| crystal | space group | case | functional | volume per atom [Å³ per atom] | lab value |
|---|---|---|---|---|---|
| ordered WSe1.2Te0.8 | P-3m1 | - | r2SCAN+rVV10 | 22.8 | - |
| PbSn2ZnSe4 | Pmm2 | - | DFT-PBEsol | 25.3 | - |
| PtSiGe | Imma | - | DFT-PBEsol | 17.0 | - |
| MnCoNi14 | Amm2 | -2.4% uniaxial strain along [010] | PET-OMat-S (machine-learned potential) | 10.8 | - |
| Sn2TiO6 | P312 | - | DFT-r2SCAN | 11.4 | - |
| NbMoAl6 | P4/mmm | - | DFT-PBEsol | 15.2 | - |
| Co4CO | Fdd2 | - | DFT-PBEsol | 9.7 | - |
| Ni12FeSn3 | P4/mmm | - | DFT-PBEsol | 12.0 | - |
| Ni4SrO8 | R-3m | - | DFT-r2SCAN | 12.8 | - |
| In3Pd2 | P-3m1 | +2.4% biaxial strain in the (0001) plane | DFT-r2SCAN | 20.7 | - |
| Hg4PbSeTe4 | Imm2 | - | PET-OMat-S (machine-learned potential) | 37.8 | - |
| TaTiRuO6 | P4_2nm | -0.5% biaxial strain in the (001) plane | PET-OMat-S (machine-learned potential) | 11.2 | - |
| Fe2WCSn | P4/mmm | - | r2SCAN+rVV10 | 13.0 | - |
| Ga2SiSe | Fdd2 | - | r2SCAN-L | 23.3 | - |
| C4H10Cl2N6O4Zn | P2_1/c | at 2 GPa | BEEF-vdW | 10.1 | C4H10Cl2N6O4Zn (P21/c) at ambient pressure: volume 10.23 Å³/atom (diffraction) |
| MgCdZn2S4 | R3m | -0.75% biaxial strain in the (0001) plane | DFT-r2SCAN | 21.5 | - |
| Pt5Ni3Si4 | I-42m | I-42m order with 75% unlike pairs | optPBE-vdW | 14.8 | - |
| AgYSrSe3 | Cmcm | +0.5% biaxial strain in the (100) plane | DFT-PBEsol | 24.8 | - |
| In2Zn3Se6 | R3 | +2.25% uniaxial strain along [11-20] | DFT-PBEsol | 25.3 | - |
| PtCoFe2La2B4 | C222 | +1.5% uniaxial strain along [001] | DFT-HSE06 | 14.1 | - |
| Nb2Ta6Sc | P-3m1 | - | SCAN+rVV10 | 18.0 | - |
| InCrTe4 | P2/m | - | SevenNet-l3i5 (machine-learned potential) | 29.6 | - |
| Mg4La3Sr | I4_1/amd | - | PET-OMat-S (machine-learned potential) | 32.5 | - |
| Sn4SSe2Te | I-4m2 | - | PET-MAD-S 1.6 (machine-learned potential) | 28.2 | - |